DFT results

Within r²SCAN, CuInTe2 [Pmn2_1] (-3% (001) biaxial strain) is found to have a volume of 29.7 Å³ per atom. As measured, unstrained CuInTe2 (I-42d) has a volume of 29.33 Å³/atom (diffraction).

Mo2SnSe6 [Cm] was studied in TM (remark: doubtful: it includes the strain energy of another functional's geometry), where its formation energy equals -0.45 eV per atom.

Within HSE06+D3, Te2PtS6 [C2/m] (under uniaxial strain of +0.75% in the [010] direction) is found to have a longest distance from Pt to its first shell of neighbours of 2.376 Å and a mean transverse strain of -0.256 %.

Cr3Co [Pm-3n] (uniaxial ε_[001] = +1.6%, ε_⊥ = 0) was studied in HSEsol, where its theoretical band gap equals 0.00 eV.

Hf2FePb [Cmcm] was studied in r²SCAN, where its density of states within about 0.2 eV of the Fermi level equals 0.500 states/eV per atom, its spin polarisation near the Fermi level equals -23.01 % and its largest spin moment on one atom equals 1.760 μB.

Within MACE-MPA-0 (machine-learned potential), Li5NBr2 [Immm] (+3% biaxial strain in the (001) plane, other dimensions held) is found to have an energy relative to the unstrained cell of 6.710 meV/atom and a mean in-plane stress, positive in tension of 1.935 GPa.

Within LDA, KRbSn2O3 [R-3m] (remark: doubtful: it includes the strain energy of another functional's geometry) is found to have a formation energy of -1.63 eV per atom.

Within optB86b-vdW, C7H3IN4 [P2_1] (pressurized to 4.5 GPa) (remark: doubtful) is found to have a mean electron effective mass of 2.92 electron masses.

ordered In0.75Ga0.25As0.75P0.25 [P4/mmm] (-1.2% (001) biaxial strain) was studied in PBEsol, where its density of states within about 0.2 eV of the Fermi level equals 0.521 states/eV per atom, its energy relative to the unstrained cell equals 3.742 meV/atom and its mean in-plane stress, positive in tension equals -2.290 GPa.

Within r²SCAN, RaCaScNbO6 [F-43m] (remark: doubtful) is found to have a hole mass (harmonic mean over directions) of 1.417 m_e.

Hf2Nb2WC5 [R3m] (-0.8% (0001) biaxial strain) was studied in r²SCAN, where its volume equals 11.4 Å³ per atom.

ThSnS3 [P2_1/m] was studied in MS1, where its mean electron effective mass equals 0.97 electron masses.

C16H6Cl2N4 [P2_1/c] (pressurized to 2 GPa) was studied in LDA, where its volume equals 9.4 Å³ per atom. Measurements on C16H6Cl2N4 (P21/c) at ambient pressure find a volume of 11.69 Å³/atom (296 K, diffraction).

Within HISS, MoPt2Cd [P4/mmm] (fixed CrPt2Cd cell) is found to have a density of states within about 0.4 eV of the Fermi level of 0.465 states/eV per atom.

AuZnInSe3 [Cm] (P1-type order, 57% pairs of dissimilar atoms) was studied in PBEsol, where its energy relative to the Cm order equals -6.408 meV/atom.

Within PET-OMat-S (machine-learned potential), ScNbCoSi2 [C2/m] is found to have a formation energy of -0.75 eV per atom.

MgHg5Se6 [R32] was studied in r²SCAN+D3(BJ) (remark: doubtful: it includes the strain energy of another functional's geometry), where its formation energy equals -0.34 eV per atom.

Within MS-B86bl, Cd4La3LuPd8 [R-3m] is found to have a formation energy of -0.65 eV per atom.

TiN [P63/mmc] (at 1.5 GPa) was studied in r²SCAN (remark: doubtful), where its mean Fermi velocity equals 3.715 10⁵ m/s.

Within LDA, Bi2PS [R-3m] (remark: doubtful: it includes the strain energy of another functional's geometry) is found to have a formation energy of -0.12 eV per atom.

Within PBEsol, Fe3Ni7 [C2/m] is found to have a spin polarisation near the Fermi level of -61.40 %, a shear modulus (Hill average) of 104.9 GPa, a Young's modulus (Hill average) of 271.5 GPa, a largest spin moment on one atom of 2.828 μB, a Poisson's ratio (Hill average) of 0.294 and a longitudinal speed of sound in a polycrystal of 6.316 km/s.

V3Co [P63/mmc] was studied in PBEsol, where its volume equals 12.4 Å³ per atom.

W2MnRu3 [P4/mmm] was studied in mBEEF (remark: not the ground state; doubtful: it includes the strain energy of another functional's geometry), where its formation energy equals 0.08 eV per atom.

Within PBEsol, orthorhombic Sb2O3 [Pccn] (under uniaxial strain of -0.75% in the [001] direction) is found to have a lattice constant a of 4.919 Å, a lattice constant b of 12.26 Å, a lattice constant c of 5.341 Å, a density of 6.013 g/cm³, a mean distance to the nearest neighbour of 2.020 Å and a shortest distance from Sb to its first shell of neighbours of 2.009 Å. In experiments on Sb2O3 (Pccn), a = 4.911, b = 12.464, c = 5.412 Å (diffraction, on the paper's own axes). In experiments on unstrained Sb2O3 (valentinite, Pccn), the density is 5.829 g/cm³ (298 K, X-ray cell volume).

Within PBEsol, CuBC4N4 [P-43m] (-2% biaxial strain in the (110) plane) is found to have an energy relative to the unstrained cell of 1.968 meV/atom and a mean in-plane stress, positive in tension of -0.881 GPa.

Within MACE-MPA-0 (machine-learned potential), MnNi3Co [I4mm] is found to have a formation energy of 0.04 eV per atom.

PbMgZnSe3 [P3m1] was studied in PET-OMat-S (machine-learned potential), where its volume equals 29.6 Å³ per atom.

Within MS0, Fe3Ni [Cmmm] is found to have a theoretical band gap of 0.00 eV.

RbAsF4 [C2] was studied in HSE06, where its theoretical band gap equals 6.25 eV.

Be3N2 [P63/mmc] (-1.5% biaxial strain in the (0001) plane) was studied in rMS-RPBEl, where its mean electron effective mass equals 0.34 electron masses.

Within PBEsol, LuCoNiAs2 [P4/nmm] is found to have a volume of 15.0 Å³ per atom.

TiSn3S8 [P3m1] (under uniaxial strain of -1% in the [1-100] direction) was studied in rev-vdW-DF2, where its volume equals 22.2 Å³ per atom.